DFT results

magnesium tin selenide MgSnSe2 (space group P3m1) | GGA-PBEsol | theoretical bandgap energy: 1.06 eV
Ru2Co3Ag intermetallic (space group P4/mmm) | HSE (remark: doubtful: it relaxed to a cell whose proportions differ from the given one's by over 8%) | theoretical bandgap energy: 0.00 eV
WCuAl intermetallic (space group P3112) | r2SCAN+D3(BJ)+SOC | DOS near E_F (about ±0.2 eV): 0.531 states/eV per atom
1T-hafnium disulphide, under biaxial strain of +1.5% in the (0001) plane | TM | theoretical minimum direct band gap: 1.916 eV
Mg2HgZn2Te5 (space group R3m) | MN12-SX | theoretical bandgap energy: 1.40 eV
Sc6AsP2S3 (space group C2/m) | r2SCAN-L | formation enthalpy: -1.86 eV/atom
CmNi2 (space group Fd-3m) | PBEsol+SOC (remark: not the ground state) | DOS near E_F (about ±0.2 eV): 0.431 states/eV per atom | largest single-site spin moment (m_max): 6.266 μ_B | largest orbital moment magnitude on any atom: 0.111 μ_B
magnesium mercury zinc telluride MgHgZn2Te4 (space group Cm) | LDA | hole conductivity effective mass (directional harmonic mean): 0.196 m_e
rock-salt MgS (space group Fm-3m) | LDA | mean atomic volume: 16.9 Å3/atom [measured: volume 17.61 Å³/atom (diffraction)]
SrCaI4 (space group P2/m), +2% biaxial strain in the (100) plane | rev-vdW-DF2 (remark: without LO-TO splitting) | highest-frequency Γ mode without LO–TO splitting: 182 cm-1
BaP2B2O7 (space group R-3m) | OFR2 | theoretical bandgap energy: 4.27 eV
Ga3PAsBi (space group Imm2) | r²SCAN | lowest optical phonon frequency at Γ (imaginary shown as negative): 46.41 cm-1 | lattice thermal conductivity (κ_xx + κ_yy + κ_zz)/3 at 300 K: 11.61 W/m·K | κ_l,avg (300 K, no isotope scattering): 11.73 W/m·K
RbHg4P2Bi (space group R-3m) | SOGGA | mean atomic volume: 27.5 Å3/atom
MoNi2 intermetallic (space group Cmcm) | r²SCAN | mean atomic volume: 12.0 Å3/atom
scandium orthoarsenate (ScAsO4) (space group P21/c) | PET-OMAD-S (machine-learned potential) | bulk modulus B_0: 189 GPa
ScSeCl (space group Pmmn) | rVV10 | formation enthalpy: -1.97 eV/atom